{"compound": "ordered Sc0.6In0.4N", "space_group": "R-3m", "system": "-1.5% biaxial strain in the (0001) plane", "method": "MACE-MPA-0+D3(BJ) (machine-learned potential)", "average volume per atom [Å³ per atom]": 11}
{"compound": "cubic O3SnSr", "system": "at 2.5 GPa", "method": "DFT-LDA", "average volume per atom [Å³ per atom]": 13, "measured": "O3SnSr (Pnma) at ambient pressure: volume = 13.07 Å³/atom (diffraction)"}